DFT results

K4ZnP2 [R-3m, rhombohedral], +3% shear strain between [0001] and [1-100] by GGA-PBE (remark: doubtful) -> harmonic mean of the directional hole effective masses 2.513 mₑ
PtRuGeSi [Pm] by SevenNet-l3i5 (machine-learned potential) -> heat of formation -0.5 eV per atom
La2YLuO6 [P3m1, trigonal], +1% uniaxial strain along [0001], other dimensions held by HSE06@PBE -> calculated band gap 6.0 eV
ditantalum pentoxide [Cm, monoclinic], +4.5% uniaxial strain along [001] by GGA-PBE -> cell volume per atom 13 Å3/atom [expt.: unstrained Ta2O5 (Pmmm): volume 12.73 Å³/atom (diffraction)]
YGa2AlN4 [P-42m, tetragonal] by PET-MAD-S 1.6 (machine-learned potential) (remark: without LO-TO splitting) -> highest Γ-point phonon frequency 724 cm^-1
FeHI [P63/mmc, hexagonal] by GGA-PBEsol (remark: not the ground state) -> cell volume per atom 18 Å3/atom
MoSeTe [C2/m, monoclinic] by rev-vdW-DF2 -> heat of formation -0.5 eV per atom
zinc-blende GaP [F-43m] by GFN1-xTB (tight binding) -> GH 39.47 GPa, VRH Young's modulus 99.37 GPa, elastic constant C11 105.6 GPa, elastic constant C12 50.25 GPa, elastic constant C44 50.09 GPa, Voigt-Reuss-Hill Poisson ratio ν_VRH 0.259 [expt.: shear modulus 56 GPa (polycrystal, 298 K), Young's modulus 140 GPa, C11 140.5 GPa (quoted from Yogurtcu et al. 1981), C12 62.03 GPa, C44 71.6 GPa (293 K), Poisson's ratio 0.31 (single crystal)]
In2NSb [R3m, rhombohedral] by DFT-LDA -> cell volume per atom 23 Å3/atom
cadmium(II) telluride, -0.8% uniaxial strain along [001] by MACE-MPA-0 (machine-learned potential) -> strain energy Es 0.131 meV atom⁻¹, uniaxial stress (+ tensile, − compressive) -0.141 GPa
CdMnAsCl [R3m] by GGA-PBE (remark: not the ground state) -> cell length a 4.256 Å, lattice parameter c 21.16 Å, density 4.168 g/cc, nearest-neighbor distance averaged over all atoms 2.539 Å, shortest Mn nearest-neighbour distance 2.507 Å, longest Mn bond length in the first coordination shell 2.564 Å
C, sheet, -2% uniaxial strain in its plane, at right angles to a shortest lattice vector by r2SCAN meta-GGA -> E_vac − EF 4.2 eV
Co3Ge2 [P-6m2, hexagonal] by r2SCAN meta-GGA -> D(E) averaged from about 0.2 eV below to about 0.2 eV above EF 0.876 states/eV per atom, DOS spin polarization near EF -55.77 %, largest local magnetic moment (spin contribution) 1.344 Bohr magnetons
CuSbTe2 [R3m], at 6 GPa by GGA-PBE -> density 7.697 g/cc, nearest-neighbor distance averaged over all atoms 2.758 Å, shortest Cu nearest-neighbour distance 2.641 Å, longest Cu bond length in the first coordination shell 2.745 Å, volumetric strain -27.09 %
MgHg3Ge2Se8 [C2], -0.8% biaxial strain in the (001) plane by r2SCAN meta-GGA -> CBM effective mass 0.11 mₑ
HfNF [F-43m, cubic] by r2SCAN meta-GGA -> frequency of the lowest Γ-point optical mode (negative values denote imaginary frequencies) 254.5 cm^-1
K2TaNbO6 [Amm2, orthorhombic], +1.5% biaxial strain in the (001) plane, other dimensions held by PET-MAD-S 1.6 (machine-learned potential) -> strain energy Es 7.371 meV atom⁻¹, mean in-plane stress σ∥ (positive = tensile) 5.925 GPa
SnGeO2 [Imma, orthorhombic] by HSE06 hybrid DFT -> calculated band gap 0.8 eV
GaAlN2 [Cm, monoclinic], Cm order with 44% unlike pairs by GGA-PBEsol -> relative energy taking the Cm atomic ordering with 50% unlike-species pairs as zero 0.315 meV atom⁻¹
InBNP [P-6m2, hexagonal] by PBE+D3(BJ) -> density 4.134 g/cc, nearest-neighbor distance averaged over all atoms 1.972 Å, cell length a 3.416 Å, lattice parameter c 6.781 Å, average In-site bond length (3 nearest neighbors) 1.972 Å
aluminium nitride, isolated sheet by GGA-PBE -> EA 2.4 eV
IrPS [Pmn21, orthorhombic] by DFT-LDA -> heat of formation -0.9 eV per atom
Gd2SeTe [R-3m, rhombohedral] by SevenNet-l3i5 (machine-learned potential) (remark: without LO-TO splitting) -> highest Γ-point phonon frequency 165 cm^-1
cubic fluorite tin(IV) oxide by GGA-PBE -> GH 53.63 GPa, VRH Young's modulus 146.8 GPa, energy relative to the rutile phase 252.1 meV atom⁻¹ [expt.: SnO2 (P42/mnm): Young's modulus 263 GPa (298 K); SnO2 (cassiterite (rutile structure), P42/mnm): shear modulus 101.8 GPa (298 K, isotropic average)]